{"compound": "Co₂AlGe₂", "space_group": "C2/m", "method": "r²SCAN", "average volume per atom [Å³ per atom]": 13.2}
{"compound": "Cu2CdGeS3Te", "space_group": "Cm", "method": "PET-OMAD-S+D3(BJ) (machine-learned potential)", "average volume per atom [Å³ per atom]": 20.5}
{"compound": "K3MoSe4", "space_group": "I-43m", "method": "GGA-PBEsol", "average volume per atom [Å³ per atom]": 30.6}
{"compound": "TiTa2NbC4", "space_group": "P4/mmm", "method": "GGA-PBEsol", "average volume per atom [Å³ per atom]": 10.7}
{"compound": "Cs₂HfBr₂Cl₃I", "space_group": "Fmm2", "method": "PET-OMat-S+D3(BJ) (machine-learned potential)", "average volume per atom [Å³ per atom]": 35.6}
{"compound": "CrGeO₄", "space_group": "I4₁md", "method": "MACE-MPA-0 (machine-learned potential)", "average volume per atom [Å³ per atom]": 9.9}
{"compound": "Ba₄SnGeBi₄", "space_group": "Cm", "method": "GAM", "average volume per atom [Å³ per atom]": 42.4}
{"compound": "Ag₂Cu₃", "space_group": "R3̄m", "method": "r²SCAN+D4", "average volume per atom [Å³ per atom]": 13.8}
{"compound": "BaAl2O4", "space_group": "C2", "method": "r²SCAN", "average volume per atom [Å³ per atom]": 14.9, "expt.": "BaAl2O4 (P6322): volume 14.82 Å³/atom (diffraction)"}
{"compound": "Ti₅MoN₆", "space_group": "I4/mmm", "method": "r²SCAN", "average volume per atom [Å³ per atom]": 11.6}
{"compound": "KAgSe", "space_group": "P4/nmm", "method": "PET-MAD-S 1.6 (machine-learned potential)", "average volume per atom [Å³ per atom]": 26.2, "expt.": "volume 25.84 Å³/atom (diffraction)"}
{"compound": "Mg3Mn2SnBr18", "space_group": "P-1", "method": "r²SCAN", "average volume per atom [Å³ per atom]": 27.1}
{"compound": "CaBiSbO₆", "space_group": "P312", "method": "AM05", "average volume per atom [Å³ per atom]": 14.3}
{"compound": "Ba₂NiO₄", "space_group": "I4/mmm", "method": "GGA-PBEsol", "average volume per atom [Å³ per atom]": 14.1}
{"compound": "CaBi₂O₆", "space_group": "P3̄1m", "method": "LDA", "average volume per atom [Å³ per atom]": 14.5}
{"compound": "NaAgF₂", "space_group": "R3̄m", "method": "r²SCAN", "average volume per atom [Å³ per atom]": 15.0}